{"formula": "GeMoAsTe2", "sg": "P-3m1, trigonal", "xc": "r2SCAN", "electron effective mass [mₑ]": 0.83}
{"formula": "MoMg3N4", "sg": "I-43m, cubic", "xc": "r2SCAN", "enthalpy of formation [eV/atom]": -0.90}
{"formula": "InGeSe", "sg": "R-3m", "xc": "G0W0 with spin-orbit coupling", "computed band-gap energy [eV]": 0.96}
{"formula": "Ga2IrPa", "sg": "Cmcm, orthorhombic", "xc": "r2SCAN", "V/N [A^3/atom]": 18.1}
{"formula": "AgSn2SbTe4", "sg": "Cmmm", "case": "temperature: 300", "xc": "PET-OMAD, anharmonic (SCPH) (on a structure that the potential relaxed and DFT didn't)", "lowest static phonon frequency in the supercell at 300 K (SCPH, machine-learned potential) [1/cm]": 16, "lowest cell-doubling ω_static (SCPH, 300 K, MLIP) [1/cm]": 24, "static frequency of the lowest Γ-point optical phonon, if polar, at 300 K from SCPH with a machine-learned potential [1/cm]": 32, "anharmonicity metric σ_A (MLFF-based SCPH, T = 300 K)": 0.37, "F_vib(300 K, SCPH, MLIP) [meV atom⁻¹]": -78.1, "onset temperature of phonon stability (SCPH, ML potential) [K]": 0.0}
{"formula": "BiLi3Se3", "sg": "R3c, rhombohedral", "xc": "r²SCAN+rVV10", "density [g/cc]": 4.93, "formation energy ΔE_cp relative to the most competing phases [meV atom⁻¹]": 63, "E_coh [eV/atom]": 3.23}
{"formula": "Cu2BaAs4", "sg": "I4/mmm, tetragonal", "xc": "r2SCAN", "maximum zone-center phonon frequency without the nonanalytic correction [1/cm]": 262, "frequency of the lowest-lying optical mode [1/cm]": 46, "in-phase vibration frequency of Ba and its periodic replicas [1/cm]": 51}
{"formula": "Hg2IF3", "sg": "Cm", "xc": "r²SCAN+D4", "enthalpy of formation [eV/atom]": -1.23}
{"formula": "NbIrSr2O6", "sg": "I4/m, tetragonal", "xc": "derived from perturbation theory for the dielectric response (r²SCAN)", "greatest of the three principal refractive indices": 2.60, "maximum principal value of the niobium Born effective charge tensor [e]": 8.87}
{"formula": "ZrScGe2", "sg": "Cmcm, orthorhombic", "xc": "a learned potential, Reuss's bound at 300 K, on a structure that the potential relaxed and DFT didn't", "Reuss bulk modulus at 300 K from a machine-learning interatomic potential [GPa]": 103.6}
{"formula": "Cd5K34SiO24", "sg": "P31m, trigonal", "xc": "r2SCAN", "density [g/cc]": 3.01, "formation energy ΔE_cp relative to the most competing phases [meV atom⁻¹]": 20, "E_coh [eV/atom]": 3.05}
{"formula": "Zr2ZnN3", "sg": "R3m, rhombohedral", "xc": "r²SCAN+rVV10", "V/N [A^3/atom]": 12.2}
{"formula": "Sc2PbTe", "sg": "P-6m2", "xc": "PBEsol", "ρ_ph(300 K) along the most conductive axis [μΩ·cm]": 47.52, "electrical resistivity anisotropy ratio (max/min)": 1.42, "electron-phonon resistivity at 77 K in the Ziman approximation [μΩ·cm]": 8.72, "temperature coefficient of the phonon-limited resistivity at 300 K [% per K]": 0.36, "Drude relaxation time at 300 K [fs]": 13.9, "Drude plasma frequency ω_p from PBEsol [eV]": 2.59}
{"formula": "Pb2Hg2BaK", "sg": "P-6m2, hexagonal", "xc": "PBE", "V/N [A^3/atom]": 33.7}
{"formula": "GaVTi", "sg": "Cmcm, orthorhombic", "xc": "PBE", "signed spin polarisation of the current (majority +, minority −) [%]": 0.0}
{"formula": "ZnSn4O8B2", "sg": "P-4, tetragonal", "xc": "r2SCAN", "computed Kane parameter E_p for the transition across the lowest direct bandgap [eV]": 0.25}
{"formula": "Ni(CN)2", "sg": "Fmm2", "xc": "r2SCAN", "total magnetic moment per atom [Bohr magnetons per atom]": 0.00}
{"formula": "Zn4TeS3", "sg": "I-42m", "xc": "r2SCAN", "remark": "without LO-TO splitting", "highest phonon wavenumber at q = 0 (without LO–TO splitting) [1/cm]": 311}
{"formula": "Pt2NiGe", "sg": "Fmmm", "xc": "r2SCAN", "V/N [A^3/atom]": 13.9}
{"formula": "Na5H5O4", "sg": "C2, monoclinic", "xc": "r2SCAN", "maximum thickness-extensional electromechanical coupling k_t² [%]": 4.7, "maximum longitudinal piezoelectric strain coefficient [pC/N]": 11.9, "highest longitudinal piezoelectric stress constant [C m⁻²]": 0.46, "maximum e31,f [C m⁻²]": 0.45, "maximum longitudinal piezoelectric voltage coefficient [mV m/N]": 159.9, "maximum energy harvesting figure of merit e31,f²/ε [GPa]": 2.8}
{"formula": "titanium oxysulfate", "sg": "Cmc21, orthorhombic", "xc": "r²SCAN+D4", "V/N [A^3/atom]": 13.4, "measured": "TiO(SO4) (Pnma): volume 12.95 Å³/atom (298 K, diffraction)"}
{"formula": "Ga2CdGe2Te2Br2", "sg": "P-3m1, trigonal", "xc": "HSE06 with spin-orbit coupling", "offset of the smallest direct gap above the band gap from the HSE06 hybrid functional with spin-orbit interaction [eV]": 0.00}
{"formula": "CsAs", "sg": "P63/mmc", "xc": "r2SCAN", "density [g/cc]": 3.71, "formation energy ΔE_cp relative to the most competing phases [meV atom⁻¹]": 69, "E_coh [eV/atom]": 2.30}
{"formula": "CuNd2KS4", "sg": "Cmcm, orthorhombic", "xc": "r2SCAN", "enthalpy of formation [eV/atom]": -1.90}
{"formula": "ErTa4C5", "sg": "R-3m", "xc": "r2SCAN", "shear modulus [GPa]": 208, "elastic modulus [GPa]": 504}
{"formula": "Ti2Ni3Pt3", "sg": "P63/mmc", "xc": "r2SCAN", "total magnetic moment per atom [Bohr magnetons per atom]": 0.00}
{"formula": "GaInTe2", "sg": "R3m, rhombohedral", "xc": "HSE06 with spin-orbit coupling", "computed band-gap energy [eV]": 0.56}
{"formula": "AlIn3Ba", "sg": "I4mm, tetragonal", "xc": "PBEsol", "enthalpy of formation [eV/atom]": -0.36}
{"formula": "lithium hydrogen phosphate", "sg": "P21, monoclinic", "xc": "r2SCAN", "total magnetic moment per atom [Bohr magnetons per atom]": 0.00}
{"formula": "GaInZnSe4", "sg": "I-4, tetragonal", "xc": "r²SCAN, of the electrons alone, at long wavelengths", "refractive index n": 2.614, "birefringence": 0.002}
{"formula": "Li2CoGe", "sg": "F-43m", "case": "no spin", "xc": "r2SCAN", "computed band-gap energy [eV]": 0.00}
{"formula": "TaTi3Hf2", "sg": "P-6m2, hexagonal", "xc": "r2SCAN", "enthalpy of formation [eV/atom]": 0.04}